Ru3Ga4 (P-1), neutral Ru vacancy (10-fold site), 35-atom cell
functional: r2SCAN meta-GGA
density of states within about 0.4 eV of the Fermi energy: 0.642 states/eV per atom

Ba3HfPb2O9 (P4/mmm), neutral V_Ba (site 1 of 2), 30-atom cell, from the pure elements
functional: DFT (PBEsol)
formation energy E_f: 9.00 eV

MnCo2Ni (Pmm2), (110) surface, 6.1 Å film
functional: r2SCAN+rVV10
magnetization M: 2.04 Bohr magnetons per atom

VFe2Co (P4/mmm)
functional: MACE-MPA-0 (machine-learned potential)
formation enthalpy: -0.06 eV atom⁻¹

OsNi3B4 (Pm)
functional: PET-OMat-S (machine-learned potential)
VRH shear modulus G: 94.81 GPa
aggregate Young's modulus Y (VRH): 255.0 GPa
maximum zone-centre vibrational frequency of the computational cell: 743.5 cm⁻¹

HfOS (P2_13), As_S, 1 in 8
functional: DFT (PBEsol)
net spin magnetization integrated over the cell: 0.999 μB
maximum site-projected spin moment: 0.280 μB

LaPt5 (P6/mmm), Sr_La, 1 in 6
functional: DFT (PBEsol)
density of states within about 0.4 eV of the Fermi energy: 0.640 states/eV per atom

ScSbSe2Te (R3m), 2D sheet, 1 layer
functional: PET-OMAD-S+D3(BJ) (machine-learned potential)
energy of cleavage: 0.86 J m-2

GeSb2Te4, 2D sheet
functional: DFT (PBEsol)
lattice parameter a: 4.190 Å
distance between the outermost atomic planes: 10.92 Å

MoRu (P-6m2), (11-20) facet, 8.3 Å film
functional: DFT (PBE)
E_surf: 2.61 J m-2

Ba3HfTi2O9 (P-3m1)
functional: WC
effective mass of electrons: 0.60 m_0

Ga2Al2P3As (Pm)
functional: HSE06@PBE
theoretical E_g: 1.97 eV

Cr (Im-3m), (111) facet, 8.9 Å film
functional: r2SCAN meta-GGA
mean nearest-neighbor separation: 2.290 Å
slab thickness between the outermost nuclei: 7.651 Å
shortest nearest-neighbor distance: 2.170 Å

Sc2Ta2GaAs (F222)
functional: PET-OMAD-S (machine-learned potential)
incompressibility: 128 GPa

Cs2AgBi (Cmcm)
functional: DFT (PBE)
formation enthalpy: -0.34 eV atom⁻¹

EuGe2-type CaSi2, neutral C_i, 27-atom cell, Ca-rich
functional: r2SCAN meta-GGA
remark: doubtful: it includes the strain energy of another functional's geometry
formation energy E_f: 2.02 eV

Ge2SnN4 (I-42d)
functional: GLLB-SC
effective mass of electrons: 0.16 m_0

VSnS4 (C2/m), 2D sheet, 1 layer
functional: r2SCAN+D3(BJ)
energy of cleavage: 0.34 J m-2

Mo2SSeTe2 (P3m1), P substituting for S, 1 in 4
functional: r2SCAN meta-GGA
remark: doubtful: it includes the strain energy of another functional's geometry
substitution energy E_sub: 1.32 eV

CaBi2 (Cmcm)
functional: DFT (PBEsol)
mean atomic volume: 29.8 A^3/atom
expt.: volume = 30.82 Å³/atom (diffraction)

galena (PbS) (Fm-3m), (001) surface, 12.0 Å film
functional: PET-OMat-S (machine-learned potential)
E_surf: 0.13 J m-2

ScAlN2 (I4_1/amd), (001) facet, 8.3 Å film
functional: DFT (PBEsol)
E_surf: 1.55 J m-2

NbWSi4 (C2/m), Hf_Nb, under -3% of biaxial strain in the (001) plane ({101} on the underlying tetragonal axes), 25% Hf
functional: MS2
density of states within about 0.4 eV of the Fermi energy: 0.248 states/eV per atom

ThOSe (P4/nmm), (100) facet, 6.0 Å film
functional: r2SCAN meta-GGA
theoretical E_g (direct): 2.374 eV
expt.: bulk ThOSe (P4/nmm): band gap = 1.65 eV (single crystal, single-crystal optical absorption)

MoSeTe (P-3m1), 2D sheet, 1 layer
functional: HSE06@PBE
remark: doubtful
VBM depth below vacuum: 4.88 eV

HfTa2C3 (P-3m1), (10-10) facet, 11.0 Å film
functional: DFT-LDA
density of states within about 0.2 eV of the Fermi energy: 0.287 states/eV per atom

ZnIn6GeN8 (P3m1), neutral N vacancy (site 3 of 4), 32-atom cell
functional: DFT (PBE)
average outward movement of the atoms coordinating the defect site: -0.017 Å
max. displacement of host atoms: 0.247 Å

CdZnAl4O8 (F-43m), neutral V_Al, 28-atom cell
functional: revTPSS
net spin magnetization integrated over the cell: 3 μB
maximum site-projected spin moment: 0.443 μB

BiSb3Te6, neutral V_Te (site 5 of 6) in a sheet, 20-atom cell
functional: DFT-LDA
remark: doubtful
conduction band minimum below the vacuum level: 4.57 eV

InAlNSb (P3m1)
functional: DFT (PBEsol)
lattice parameter a: 3.869 Å
unit-cell edge length c: 6.590 Å
calculated density: 5.396 g/cm³
mean nearest-neighbor separation: 2.156 Å
shortest nearest-neighbor distance: 1.861 Å

CoNiGeSi (Pmc21), (010) surface, 5.8 Å film
functional: r2SCAN meta-GGA
density of states within about 0.2 eV of the Fermi energy: 0.434 states/eV per atom

GaAlS3 (R-3)
functional: HSE06@PBE
theoretical E_g: 2.56 eV